DFT results

According to HSE06 hybrid DFT, trigonal Sr3Pb2Ta4O15 (P-3c1) has a calculated band gap of 4.28 eV.

At the r²SCAN+rVV10 level, monoclinic PtSi2As2 (P21) shows a density of 7.29 g/cm³, a cohesive energy of 4.71 eV/atom and a states at Fermi level of 0.142 per eV per atom.

At the r2SCAN meta-GGA level, monoclinic Cd2Mn3O8 (C2/m) shows a net magnetic moment of 0.00 μB per atom.

At the r2SCAN meta-GGA level, monoclinic Lu4Bi2O9 (C2/m) shows a density of 10.04 g/cm³, an energy above competing phases of 57 meV/atom and a cohesive energy of 6.11 eV/atom.

At the HSE06 hybrid DFT level, MgAl2H8 (C2) shows a calculated least direct gap of 3.85 eV.

According to r²SCAN+U fit to orders, mean field, triclinic Mn3F8 (P-1) has a mean-field Curie temperature by the fit to orders of 189 K.

In experiments on TiO2 (P42/mnm), the volume is 10.40 Å³/atom (diffraction). According to r2SCAN meta-GGA, monoclinic TiO2 (C2/m) has a volume of 13.1 Å³ per atom.

According to r²SCAN+U+rVV10, Sr2FeO3Br (P4/nmm) has a density of 5.10 g/cm³ and an energy above competing phases of -24 meV/atom.

At the r²SCAN+rVV10 level, cubic KInBr2 (Fm-3m) shows a volume of 30.5 Å³ per atom.

According to r²SCAN+rVV10, trigonal Sr(OH)F (P3m1) has a volume of 15.4 Å³ per atom.

According to r2SCAN meta-GGA, hexagonal Co5Pt (P-62m) has a formation energy of -0.03 eV per atom.

According to r²SCAN+rVV10, KSnF5 (P4/mmm) has a density of 3.38 g/cm³, an energy above competing phases of 20 meV/atom and a cohesive energy of 4.15 eV/atom.

At the vdW-DF-cx level, LiPb2TcO5 (I4mm) shows a formation energy of -1.41 eV per atom.

Experimentally, FeB (Pnma) has a bulk modulus of 248 GPa (powder, X-ray diffraction in a diamond anvil cell to 24 GPa). According to DFT (PBE), tetragonal FeB (I41/amd) has a bulk modulus of 286 GPa.

At the r2SCAN meta-GGA level, tetragonal NaMnAlAs2 (P-4m2) shows a density of 3.47 g/cm³, an energy above competing phases of 86 meV/atom and a cohesive energy of 3.30 eV/atom.

In experiments on Na2Mn3Cl8 (R-3m), the volume is 24.19 Å³/atom (diffraction). At the DFT-LDA level, rhombohedral Na2Mn3Cl8 (R-3m) (compare: mixture) shows a volume in LDA of 21.82 Å³ per atom, a formation energy in LDA of -1.305 eV per atom and a largest moment on an atom in LDA of 4.24 μB.

According to r2SCAN meta-GGA, orthorhombic K2PdSb2 (Cmcm) has a volume of 31.4 Å³ per atom.

As measured, CaCuO2 (P4/mmm) has an ordered moment of 0.51 μB (for Cu). According to HSE06 hybrid DFT, infinite-layer CaCuO2 has a largest atomic moment of 0.65 μB and a magnetisation of 0.00 T.

At the r²SCAN+U+V level, Rb2MnPdF6 (P4/mmm) (element: Pd) shows a mean U by linear response in r2SCAN of 5.08 eV and a mean V to the ligands by linear response in r2SCAN of 1.52 eV.

According to HSE06 hybrid DFT, Bi7Sb (R3m) has a calculated band gap of 0.00 eV.

At the optB86b-vdW level, orthorhombic SnBrCl (Amm2) shows a calculated least direct gap of 2.58 eV.

At the HSE06 hybrid DFT level, CsBa2YPa2O9 (P-3m1) shows a calculated band gap of 5.29 eV.

At the DFT (PBE) level, cubic LiThTe2 (Fm-3m) shows a formation energy of -0.89 eV per atom.

According to r²SCAN+U fit to orders, rhombohedral NiHfF6 (R-3) has a magnon bandwidth by the fit to orders of 1 meV, a Curie-Weiss temperature by the fit to orders of -5 K, a magnon speed by the fit to orders of 0.8 km/s and a mean-field Néel temperature by the fit to orders of 4 K.